First-principles data

compound, symmetry, case, experimental value, functional, cell volume per atom [A^3/atom]
Mo₄Ta₃, No. 107, -, -, PET-OMat-S (machine-learned potential), 16.7
C₆H₈O₅, No. 13, at 2 GPa, "C6H8O5 (P2/c) at ambient pressure: volume = 8.54 Å³/atom (203 K, diffraction)", HSE06+D3, 7.6
Li₅SbO₄, No. 12, -, -, MACE-MPA-0 (machine-learned potential), 11.4
Pt2Cu2Ga, R-3m, -, -, r2SCAN+rVV10, 13.7
NbLi₇O₆, No. 146, "(112̄0) biaxial strain, ε = +1%", -, DFT (r2SCAN), 9.2
SrCaPt4Sb4, P4mm, +3% biaxial strain in the (001) plane, -, DFT (r2SCAN), 23.6
cotunnite HfO2, Pnma, +3% biaxial strain in the (001) plane, unstrained HfO2 (P21/c): volume = 11.53 Å³/atom (diffraction), DFT (PBEsol), 10.0
Pd₄FeMn₃, No. 10, -, -, PET-OMat-S (machine-learned potential), 14.8
CoIr₂Nb, No. 40, -, -, SevenNet-0 (machine-learned potential), 14.3
AgCuHgGeS4, I-4, -3% uniaxial strain along [100], -, DFT (PBEsol), 20.8
Zn₂Si₂PSb₂As, No. 5, -, -, CHGNet 0.3.0+D3(BJ) (machine-learned potential), 23.3
VCu₂NaS₄, No. 111, -, -, DFT (PBEsol), 24.1